{"formula": "Se", "sg": "C2/m", "case": "at 2 GPa", "xc": "HSE06+D3(BJ)", "remark": "doubtful: the gap is so narrow that the bands may be crossed or inverted", "theoretical Eg [eV]": 0.12, "experiment": "Se (hexagonal, P3121) at ambient pressure: band gap = 1.74 eV (300 K)"}
{"formula": "WTi2Al", "sg": "P4_2/mmc", "case": "on the lattice of WMo2Al", "xc": "HSE", "theoretical Eg [eV]": 0.00}
{"formula": "Rh2CuAl3", "sg": "Cmmm", "xc": "HSE", "theoretical Eg [eV]": 0.00}
{"formula": "PdCu2", "sg": "C2/m", "case": "+1.2% uniaxial strain along [100]", "xc": "HSE", "theoretical Eg [eV]": 0.00}
{"formula": "Sn2In2STe4", "sg": "P-3m1", "xc": "rev-vdW-DF2", "theoretical Eg [eV]": 0.00}
{"formula": "GeCu2O4", "sg": "Fddd", "xc": "HSE", "theoretical Eg [eV]": 3.19}
{"formula": "ZnTe", "sg": "F-43m", "case": "+0.5% uniaxial strain along [111]", "xc": "HSE", "theoretical Eg [eV]": 2.22, "experiment": "unstrained ZnTe (F-43m): band gap = 2.26 eV (bulk)"}
{"formula": "CaCdCu4O6", "sg": "Pmm2", "case": "+1.5% biaxial strain in the (100) plane", "xc": "HSE12s", "theoretical Eg [eV]": 0.00}
{"formula": "CdHg2BeTe4", "sg": "I-4", "xc": "HSE", "theoretical Eg [eV]": 1.20}
{"formula": "BaCu2HfS4", "sg": "I222", "xc": "DD-r2SCANH", "theoretical Eg [eV]": 2.74}
{"formula": "BaS3", "sg": "Aea2", "xc": "SOGGA", "theoretical Eg [eV]": 0.99, "experiment": "BaS3 (P-421m): optical gap = 2.6 eV (give or take 0.1, at room temperature, from a Tauc plot of transmittance, on a polycrystalline film)"}
{"formula": "Hf2SnS3Se3", "sg": "P3m1", "case": "+3% biaxial strain in the (0001) plane, other dimensions held", "xc": "HSE06+D3(BJ)", "theoretical Eg [eV]": 1.19}
{"formula": "Zn4Hg2Se2TeS3", "sg": "C2", "xc": "WC", "theoretical Eg [eV]": 0.45}
{"formula": "RuPt", "sg": "P4/mmm", "case": "+1.8% shear strain between [100] and [001]", "xc": "HSE", "theoretical Eg [eV]": 0.00}
{"formula": "TaAs2", "sg": "P6_222", "xc": "HSE", "theoretical Eg [eV]": 0.00}
{"formula": "MgNiSi", "sg": "P4/nmm", "xc": "M06-SX", "theoretical Eg [eV]": 0.00}